| formula | symmetry | system | expt. | functional | atomic volume [Å³ per atom] |
|---|---|---|---|---|---|
| Hf4GeAlC2 | P-6m2, hexagonal | - | - | SevenNet-l3i5 (machine-learned potential) | 16.5 |
| ZrSiC2 | P3m1, trigonal | - | - | PET-OMat-S (machine-learned potential) | 13.5 |
| ordered Sn0.5Si0.5O2 | P2_1, monoclinic | under uniaxial strain of +3.6% in the [100] direction | - | MACE-MPA-0 (machine-learned potential) | 16.1 |
| YTi2Si2 | P-3m1, trigonal | - | - | PET-OMat-S (machine-learned potential) | 20.9 |
| CSi3 | P3m1 | - | - | DFT-LDA | 14.1 |
| ZrVMn | Imma | -0.75% uniaxial strain along [010] | - | MACE-MPA-0 (machine-learned potential) | 15.4 |
| ordered Hf0.5Zr0.5O2 | I4_1/a, tetragonal | - | - | DFT-LDA | 10.7 |
| TiPtSi | Pnma, orthorhombic | - | - | r2SCAN meta-GGA | 14.7 |
| ordered Sn0.4Ge0.3Si0.3 | Imm2, orthorhombic | under uniaxial strain of -0.75% in the [001] direction | - | PET-OMAD-S (machine-learned potential) | 26.2 |
| VSi3C4 | P3m1, trigonal | - | - | r2SCAN meta-GGA | 10.7 |
| marcasite-type ruthenium diphosphide | - | - | volume = 14.42 Å³/atom (diffraction) | CHGNet 0.3.0 (machine-learned potential) | 15.0 |
| SrTi2SnO6 | P4/mmm, tetragonal | 3 GPa | - | r2SCAN meta-GGA | 11.8 |
| B2 YAu | Pm-3m, cubic | - | volume = 22.54 Å³/atom (diffraction) | PET-OMat-S (machine-learned potential) | 23.4 |
| Fe3NiN | Pm-3m, cubic | - | - | DFT (PBEsol) | 10.2 |
| V6PtSi | Pm-3 | -0.75% biaxial strain in the (001) plane | - | DFT (PBE) | 13.4 |
| TiSi3O8 | R-3m | -0.75% biaxial strain in the (11-20) plane | - | DFT (PBEsol) | 18.6 |